Simulation summary

formula, symmetry, system, expt., method, remark, calculated band gap [eV]
BeCd₂S₃, Cmc2₁, -, -, DD-r²SCANH, -, 3.7
Cd₂Zn₄SOTe₄, C2, -, -, DD-PBE0, -, 0.8
TaNbAu10, C2/m, -, -, LDA, -, 0.0
BaPbZr₂O₆, Imm2, -, -, DD-r²SCANH+SOC, -, 5.1
KRbSrZn₂Se₄, Cm, -, -, HSE06, -, 2.6
V2IrC, R3m, +0.5% uniaxial strain along [11-20], -, r²SCAN+SOC, -, 0.0
Ca₂Cu₂Sn, Cmmm, in the Y₂Cu₂Sn lattice, -, LDA, -, 0.0
chalcopyrite CuGaTe2, I-42d, -, band gap 1.23 eV (chalcopyrite), DD-PBE0, -, 0.9
LuHCl, R-3m, -, -, r²SCAN, -, 0.0
Li₅AuO₄, C2/m, -, -, GGA-PBEsol, -, 2.0
Be₂PN₃, Cmc2₁, -0.75% [001] uniaxial strain, -, HISS, -, 7.1
B20 RuGe, P2₁3, -1% [110] uniaxial strain, "unstrained RuGe (B20 cubic, P213): band gap 0.15 eV (ceramic, electrical resistivity)", GGA-PBEsol, doubtful: the gap is so narrow that the bands may be crossed or inverted, 0.1